Computed values

| Crystal | Space group | System | Theory | Remark | Result | experimental value |
|---|---|---|---|---|---|---|
| Ti2N2O | Cmc2_1 | - | PBEsol | - | ρ_calc 2.849 g/cm^3; average nearest-neighbor distance 1.845 angstrom; lattice parameter a 10.03 angstrom; unit-cell parameter b 5.982 angstrom; lattice parameter c 5.428 angstrom; average Ti-site bond length (4 nearest neighbors) 1.881 angstrom | - |
| Fe3SO6 | R3 | - | PBEsol | - | density of states N(E) averaged over approximately E_F ± 0.2 eV 0.727 states/eV per atom; spin polarization ratio near the Fermi energy -74.62 %; maximum local spin moment 3.547 μ_B | - |
| alpha-quartz silica | P3_221 | - | revPBE | - | calculated lowest direct band-gap energy E_dir 6.136 eV | SiO2 (P42/mnm): optical gap = 8.75 eV (single crystal, 290 K, optical absorption threshold) |
| ZnZr2 | I4/mmm | on the lattice of AuZr2 | SevenNet-0 (machine-learned potential) | without LO-TO splitting | highest optical phonon frequency at Γ 146 1/cm | - |
| Pd6GeSi2 | P-6 | at 3 GPa | PBEsol | - | ΔV/V_0 -1.504 % | - |
| Na4PNBr2 | P3m1 | - | PBE | - | ΔE_f -0.84 eV per atom | - |
| Ga2TeSe | Cm | +1.5% shear strain between [100] and [010] | PBE+D3(BJ) | - | density of states N(E) averaged over approximately E_F ± 0.2 eV 0.016 states/eV per atom; ΔE vs. the undeformed cell 0.475 meV atom⁻¹; shear component of the stress tensor 0.382 GPa | - |
| MoGa4 | Immm | at 4 GPa | AM05 | doubtful | density of states N(E) averaged over approximately E_F ± 0.2 eV 0.220 states/eV per atom | - |
| ordered ZnSe0.5S0.5 | P-4m2 | - | PBEsol | without LO-TO splitting | highest optical phonon frequency at Γ 286 1/cm | - |
| NiCu2 | Fm-3m | - | PBE | - | ρ_calc 7.486 g/cm^3; average nearest-neighbor distance 2.374 angstrom; lattice parameter a 5.483 angstrom; average Cu-site bond length (4 nearest neighbors) 2.374 angstrom | - |
| Co3Ni4Cu | P3m1 | - | PBEsol | - | ΔE_f 0.03 eV per atom | - |
| Mg3ZnO4 | R-3m | - | RPBE | - | mean atomic volume 10.1 Å³ per atom | - |
| manganese telluride | P6_3/mmc | -1% biaxial strain in the (0001) plane | PBEsol | - | total magnetic moment per atom 0.00 μB/atom | - |
| RuFeNiSi6 | Imm2 | - | PBEsol | - | density of states N(E) averaged over approximately E_F ± 0.2 eV 0.343 states/eV per atom | - |
| 4H-SiC | P63mc | -3.6% biaxial strain in the (0001) plane | GFN1-xTB (tight binding) | - | mean atomic volume 10.7 Å³ per atom | unstrained SiC (R3m): volume = 10.33 Å³/atom (diffraction) |
| CuInHfTiO6 | R3 | - | PBE | - | ΔE_f -2.32 eV per atom | - |